First-principles data

* Nb2FeCoIr2Zn2 in No. 115: r²SCAN density of electronic states at εF 0.51 per eV per atom
* TlMgCl3 (thallium magnesium chloride) in No. 62: r²SCAN+rVV10 minimum magnesium–chlorine bond distance d_min 2.42 Å, minimum thallium–chlorine bond distance d_min 3.17 Å
* type-IV clathrate Si in P6/mmm: r²SCAN ΔEf 0.11 eV/atom
* C4H2N5NaO in No. 14: r²SCAN+rVV10 number of 1s electrons per hydrogen atom in filled states 0.4, hydrogen 1s band centre (filled states only, valence band top at zero) -5.63 eV
* Y2Cu2Ge3 in No. 63: r²SCAN plasma energy ħω_p 2.92 eV, RMS Fermi velocity 5.26 ×10⁵ m/s, ρ0λ product 32.9 ×10⁻¹⁶ Ω m², smallest principal plasma frequency 1.92 eV, plasma frequency along the direction where it is highest 3.41 eV, ρ0λ along the best axis 25.6 ×10⁻¹⁶ Ω m²
* Ba4Ru2WO12 in No. 160: r²SCAN mean atomic volume 13.8 Å³ per atom
* HfTiNi2 in P21/m: r²SCAN shear modulus G 44.0 GPa, E-modulus 121 GPa, Poisson's ratio 0.38, density 9.67 g/cm³, bulk modulus 162 GPa, universal elastic anisotropy (AU) 4.3
* LaPdF6 in No. 2: r²SCAN number of 2p electrons per fluorine atom in filled states 5.5, fluorine 2p band centre (filled states only, valence band top at zero) -3.39 eV
* Ca5Ta4O15 in No. 164: r²SCAN+SOC valence-band spin splitting Δv 0.00 meV, coefficient α of the SOC-induced valence-band spin splitting 0.00 eV Å, spin-orbit split-off energy of the conduction band 0.35 eV, CB spin splitting 0.00 meV, conduction-band spin-splitting constant α 0.00 eV Å
* Zr3Ir2Sn3 in No. 189: r²SCAN (remark: metallic, and in good metals electrons carry most of the heat) B/G ratio 2.55, longitudinal wave velocity 4.49 km/s, shear-wave speed cs 2.28 km/s, Debye-averaged speed of sound 2.56 km/s, Debye characteristic temperature 279 K, minimum phonon thermal conductivity 0.68 W/(m K)
* RbKSnS3 in No. 2: r²SCAN+rVV10 energy above hull (E_hull) 0.0 meV atom⁻¹, atomization energy per atom 3.52 eV/atom, density 3.06 g/cm³, spin-orbit-corrected formation energy per atom -1.111 eV/atom
* BaTeO3 (barium tellurite) in No. 14: HSE computed band gap Eg 5.08 eV; vs experiment: band gap = 4.2 eV (powder, diffuse reflectance)
* Li2CuP in No. 194: r²SCAN asymmetry parameter of the electric field gradient at P 0.00
* Mg6InSn in No. 187: r²SCAN shear modulus G 17.0 GPa, E-modulus 45.5 GPa, Poisson's ratio 0.34, density 3.55 g/cm³, bulk modulus 46.1 GPa, universal elastic anisotropy (AU) 0.25
* Ca4Ni4Si3 in No. 63: r²SCAN real dielectric function ε1(633 nm) -3.2, imaginary relative permittivity (2nk) at 633 nm 13
* Sr3BiV3O12 in C2/m: HSE computed min. direct gap 4.46 eV, computed energy gap including spin-orbit interaction 3.91 eV, computed direct gap Eg,dir with spin-orbit coupling included 3.99 eV
* CaHfBi2 in No. 166: r²SCAN+rVV10 shear modulus G 32.9 GPa, E-modulus 82.4 GPa, Poisson's ratio 0.25, density 9.02 g/cm³, bulk modulus 56.0 GPa, universal elastic anisotropy (AU) 1.4
* YMg2Co in No. 2: r²SCAN EFG Vzz (Y) -6.58 ×10²¹ V/m², asymmetry parameter of the electric field gradient at Y 0.50, EFG Vzz (Co) -2.83 ×10²¹ V/m², asymmetry parameter of the electric field gradient at Co 0.03, magnitude of CQ(Co) 28.7 MHz, Co NQR frequency ν_NQR (highest line) 6.16 MHz
* lanarkite-type Pb2O(SeO4): r²SCAN shifted to the HSE06 gap energy at which direct absorption first reaches 1 per micrometre 4.09 eV, computed E_onset − Eg 0.43 eV, energy at which direct absorption first reaches 10 per micrometre 5.05 eV, direct absorption coefficient at 589 nm 0.00 per μm, ideal solar cell efficiency η (thickness L = 0.5 μm, direct absorption) 0.0 %
* TlY(SO4)2 in P-3m1: r²SCAN magnitude of CQ(S) 5.68 MHz, S NQR frequency ν_NQR (highest line) 2.84 MHz
* NaCa2AcS4 in No. 10: r²SCAN+rVV10 [101]-direction electron mass 0.34 m0, conduction-band effective mass along b 0.36 m0, [10−1]-direction electron mass 3.3 m0
* cascandite (CaScSi3O8(OH)): r²SCAN minimum hydrogen–oxygen bond distance d_min 1.00 Å, minimum silicon–oxygen bond distance d_min 1.61 Å, minimum scandium–oxygen bond distance d_min 2.04 Å, minimum calcium–oxygen bond distance d_min 2.31 Å
* PdSe8Cl2 in No. 61: r²SCAN+rVV10 Bader volume averaged over Pd sites 19.2 Å3, Bader volume averaged over Se sites 27.6 Å3, Bader volume averaged over Cl sites 28.2 Å3
* Pd8SnTe2 in No. 12: r²SCAN absorption cross section per unit volume of a small sphere in water from 400 to 700 nm 20 μm²/μm³, absorption cross section per unit volume of a small sphere in water from 700 to 1350 nm 4.0 μm²/μm³